Q: What does PBEsol+DMFT give for Sc3NiGa2Al3 (P-62m)?
A: The largest persistent d-electron local moment in the paramagnet is 0.000 Bohr magnetons, the max. d-shell μ_inst is 0.990 Bohr magnetons and the QP mass enhancement is 1.023.

Task: estimate the optB86b-vdW result for Zr2MnZn3 (R-3m) (remark: doubtful: it includes the strain energy of another functional's geometry).
Answer: formation enthalpy -0.2 eV per atom

Q: What does AM05 give for NbRu2Al (Fm-3m) (uniaxial [111] strain of +0.5%)?
A: The volume per atom is 14 A^3/atom.
As measured, unstrained NbRu2Al (Fm-3m) has a volume of 14.43 Å³/atom (diffraction).

Task: estimate the BLYP result for LiBSe2 (I-42d).
Answer: ε_s 8

Task: estimate the DFT (r2SCAN) result for NiAs-type NbS (P63/mmc) (started as NiAs type).
Answer: bulk resistivity × MFP, basal plane 7.521 10⁻¹⁶ Ω m² and ρλ along the c-axis 8.729 10⁻¹⁶ Ω m²

Q: What does DFT (r2SCAN) give for Rb5TlC2O6F2 (Pm)?
A: The volume per atom is 19 A^3/atom.

Q: What does rVV10 give for NbSn2S6 (R-3)?
A: The volume per atom is 23 A^3/atom.

Q: What does PET-MAD-S 1.6 (machine-learned potential) give for CaLaIrGa (Amm2)?
A: The minimum optical phonon frequency ω_min at the Γ point (imaginary modes negative) is 83.60 cm^-1.

Q: What does SevenNet-l3i5 (machine-learned potential) give for ZrTiCoPd (P4mm)?
A: The volume per atom is 16 A^3/atom.

Q: What does PET-OMat-S (machine-learned potential) give for KNaSn2Br6 (R3)?
A: The bulk modulus is 6 GPa.

Q: What does DFT-PBEsol give for LiZrNO (Pmmn) (fixed LiTiNO cell) (remark: doubtful)?
A: The average ε_∞ is 7.318 and the directionally averaged long-wavelength refractive index is 2.705.

Task: estimate the r2SCAN+rVV10 result for Ge4S3Se3Te2 (P3m1).
Answer: volume per atom 23 A^3/atom

Task: estimate the GFN1-xTB (tight binding) result for Pb4SnTe5 (I4/mmm).
Answer: minimum optical phonon frequency ω_min at the Γ point (imaginary modes negative) 21.59 cm^-1

Q: What does WC give for LuScTa2O8 (C2)?
A: The hole conductivity effective mass (directional harmonic mean) is 2.056 m_e.

Q: What does rVV10 give for Ge3S5Se (R3)?
A: The minimum optical phonon frequency ω_min at the Γ point (imaginary modes negative) is 84.69 cm^-1.

Q: What does MACE-MPA-0 (machine-learned potential) give for Ti2CO (R3m)?
A: The c44 is 54.51 GPa, the Voigt-Reuss-Hill Poisson ratio ν_VRH is 0.288, the isotropic aggregate V_P is 7.851 km/s, the polycrystalline shear wave velocity is 4.285 km/s and the Debye temperature derived from elastic moduli is 654.8 K.

Task: estimate the PET-OMat-S (machine-learned potential) result for ordered Ta0.5Nb0.5W3 (Cmmm).
Answer: bulk modulus 265 GPa

Q: What does G0W0+BSE give for CdI2-type hafnium disulphide?
A: The ground-state direct-exciton binding energy is 0.247 eV, the first bright exciton energy E_X is 2.791 eV and the 589 nm refractive index with excitonic contributions included is 3.211.
As measured, it has a refractive index of 2.49.

Q: What does rVV10 give for Ca2Al2Se5 (P-3m1) (ε_biax = +1% in the (0001) plane)?
A: The minimum optical phonon frequency ω_min at the Γ point (imaginary modes negative) is 38.07 cm^-1.

Q: What does PBEsol+DMFT give for MnFeB2 (Amm2) (ε_biax = +1.5% in the (001) plane)?
A: The largest persistent d-electron local moment in the paramagnet is 1.617 Bohr magnetons and the max. d-shell μ_inst is 2.420 Bohr magnetons.

Q: What does DFT (r2SCAN) give for ordered In0.2Al0.8N (R-3m) (pressurized to 12 GPa)?
A: The cell length a is 2.899 Å, the c-axis length is 35.91 Å, the D_calc is 5.582 g/cm3, the mean NN distance is 2.035 Å, the shortest N–neighbor distance in the first coordination shell is 1.999 Å and the longest N–neighbour distance in the first coordination sphere is 2.223 Å.

Q: What does hybrid DFT (HSE06) give for stannite Ag2ZnGeSe4?
A: The volume per atom is 25 A^3/atom.

Q: What does hybrid DFT (HSE06) give for IrPt3Rh4 (R-3m) (pressurized to 4.5 GPa)?
A: The minimum optical phonon frequency ω_min at the Γ point (imaginary modes negative) is 111.6 cm^-1.

Q: What does DFT-PBEsol give for Ta3Pd2 (I4/mmm) (ε_biax = -2% in the (001) plane)?
A: The electronic DOS in a window of about ±0.2 eV centered on the Fermi energy is 0.659 states/eV per atom and the average in-plane normal stress (+ tensile, − compressive) is -5.726 GPa.

Q: What does DFT (r2SCAN) give for In4GaPAs4 (Imm2) (-1.6% uniaxial strain along [010])?
A: The ΔE vs. the undeformed cell is 1.916 meV per atom and the uniaxial stress σ (positive in tension) is -1.446 GPa.

Task: estimate the hybrid DFT (HSE06) result for Hf3TiRh4Sb4 (P-43m).
Answer: D_calc 10.29 g/cm3, mean NN distance 2.676 Å, cell length a 6.208 Å and average Sb-site bond length (4 nearest neighbors) 2.688 Å

Task: estimate the SevenNet-0 (machine-learned potential) result for BaSr5SSe3Te2 (Cm) (-2.4% [100] uniaxial strain, lateral dimensions fixed).
Answer: ΔE vs. the undeformed cell 4.559 meV per atom and uniaxial stress σ (positive in tension) -1.886 GPa

Task: estimate the DFT (r2SCAN) result for Zn4Se2STe (Pm) (remark: doubtful: it includes the strain energy of another functional's geometry).
Answer: enthalpy of mixing ΔH_mix from the Pmm2 end members Zn4Se3Te and Zn4S3Te 2.875 meV per atom

Task: estimate the r2SCAN+rVV10 result for W4S6TeSe (Cm).
Answer: hole conductivity effective mass (directional harmonic mean) 0.836 m_e

Task: estimate the mBEEF result for Zr2SnS6 (C2/m).
Answer: m_e* 0.64 m_e

Q: What does hybrid DFT (HSE06) give for Zr2MoAu (P4/mmm) (strained +2.25% in shear between [100] and [001]) (remark: without LO-TO splitting)?
A: The highest Γ-point phonon frequency is 236 cm^-1.

Q: What does PET-OMat-S+D3(BJ) (machine-learned potential) give for BiCuO2 (P63/mmc) (remark: without LO-TO splitting)?
A: The highest Γ-point phonon frequency is 674 cm^-1.